## ordered LiCl₀.₅I₀.₅ (I4̄2d)
r2SCAN meta-GGA results
lattice parameter a: 5.941 angstrom
c: 11.86 angstrom
ρ_calc: 2.796 g cm⁻³
mean NN distance: 2.492 angstrom
shortest center-to-vertex distance in the Li coordination polyhedron: 2.399 angstrom
longest Li bond length in the first coordination shell: 2.399 angstrom

## Au-Cu-Ag compound Au₃CuAg₂ (C2/m), -1.5% strain applied along the [010] axis
r2SCAN meta-GGA results
lattice parameter a: 9.183 angstrom
b: 3.901 angstrom
c: 5.808 angstrom
ρ_calc: 14.61 g cm⁻³
mean NN distance: 2.801 angstrom
shortest center-to-vertex distance in the Au coordination polyhedron: 2.783 angstrom

## LuCoPO (P4/nmm), (001) plane strained biaxially by +0.75%
r2SCAN meta-GGA results
lattice parameter a: 3.800 angstrom
c: 7.688 angstrom
ρ_calc: 8.402 g cm⁻³
mean NN distance: 2.191 angstrom
shortest center-to-vertex distance in the P coordination polyhedron: 2.195 angstrom
longest P bond length in the first coordination shell: 2.195 angstrom

## Sc3C2 (P-3m1)
r2SCAN meta-GGA results
lattice parameter a: 3.366 angstrom
c: 8.485 angstrom
ρ_calc: 3.169 g cm⁻³
mean NN distance: 2.242 angstrom
shortest interatomic distance involving Sc: 2.196 angstrom

## silver fluoride AgF (P6₃/mmc), (0001) plane strained biaxially by -2.4%
r2SCAN meta-GGA results
lattice parameter a: 3.079 angstrom
c: 6.738 angstrom
ρ_calc: 7.617 g cm⁻³
mean NN distance: 2.449 angstrom
shortest center-to-vertex distance in the F coordination polyhedron: 2.449 angstrom
longest F bond length in the first coordination shell: 2.449 angstrom
measured: unstrained AgF (rock salt (B1), Fm-3m): density = 7.076 g/cm³

## ordered Cs₀.₇₅K₀.₂₅HO (P1)
r2SCAN meta-GGA results
lattice parameter a: 5.997 angstrom
b: 6.163 angstrom
c: 6.177 angstrom
ρ_calc: 3.969 g cm⁻³
mean NN distance: 1.592 angstrom

## sodium calcium arsenide NaCaAs (F4̄3m)
r2SCAN meta-GGA results
lattice parameter a: 6.918 angstrom
ρ_calc: 2.769 g cm⁻³
mean NN distance: 2.995 angstrom
mean nearest-neighbour (NN) distance of arsenic for a coordination number of 8: 2.995 angstrom

## ordered AgBr₁.₅Cl₀.₅ (Pm)
rVV10 results
lattice parameter a: 6.826 angstrom
b: 3.786 angstrom
c: 6.983 angstrom
ρ_calc: 4.984 g cm⁻³
mean NN distance: 2.609 angstrom
cell angle beta (conventional cell): 115.0 degrees

## ordered Si₀.₅Sn₀.₂₅Ge₀.₂₅ (Cc), -2% strain applied along the [001] axis
HSE06 hybrid DFT results
lattice parameter a: 8.162 angstrom
b: 8.219 angstrom
c: 6.886 angstrom
ρ_calc: 4.343 g cm⁻³
mean NN distance: 2.419 angstrom
shortest center-to-vertex distance in the Ge coordination polyhedron: 2.406 angstrom

## sodium beryllium phosphide NaBeP (P6̄m2)
HSE06 hybrid DFT results
lattice parameter a: 3.659 angstrom
c: 4.489 angstrom
ρ_calc: 2.010 g cm⁻³
mean NN distance: 2.436 angstrom

## B19 TiPt (Pmma), (001) plane strained biaxially by -2%
r2SCAN meta-GGA results
lattice parameter a: 4.510 angstrom
b: 2.705 angstrom
c: 4.929 angstrom
ρ_calc: 13.42 g cm⁻³
mean NN distance: 2.694 angstrom
shortest center-to-vertex distance in the Ti coordination polyhedron: 2.694 angstrom
measured: TiPt (Pmma): a = 4.55 Å (powder, X-ray diffraction, on the paper's own axes)

## BaYAg4 (C2/m)
r2SCAN meta-GGA results
lattice parameter a: 9.153 angstrom
ρ_calc: 7.076 g cm⁻³
mean NN distance: 2.933 angstrom
mean nearest-neighbour (NN) distance of silver for a coordination number of 3: 2.790 angstrom

## BaPdSi₂Ge (Fmm2)
GGA-PBEsol results
lattice parameter a: 6.245 angstrom
b: 6.254 angstrom
c: 10.22 angstrom
ρ_calc: 6.199 g cm⁻³
mean NN distance: 2.652 angstrom
mean nearest-neighbour (NN) distance of silicon for a coordination number of 4: 2.538 angstrom

## CsNdS2 (P63/mmc)
GGA-PBEsol results
lattice parameter a: 4.160 angstrom
c: 15.79 angstrom
ρ_calc: 4.789 g cm⁻³
mean NN distance: 2.972 angstrom
shortest center-to-vertex distance in the S coordination polyhedron: 2.810 angstrom
longest S bond length in the first coordination shell: 2.810 angstrom
measured: a = 4.205 Å

## ScCl₂Br (C2/m)
HSE06+D3 results
lattice parameter a: 6.423 angstrom
b: 11.47 angstrom
c: 6.522 angstrom
ρ_calc: 2.837 g cm⁻³
mean NN distance: 2.530 angstrom
cell angle beta (conventional cell): 107.5 degrees

## Nb2Pt (P4/nmm)
r2SCAN meta-GGA results
lattice parameter a: 3.351 angstrom
c: 9.200 angstrom
ρ_calc: 12.24 g cm⁻³
mean NN distance: 2.740 angstrom
mean nearest-neighbour (NN) distance of niobium for a coordination number of 14: 3.027 angstrom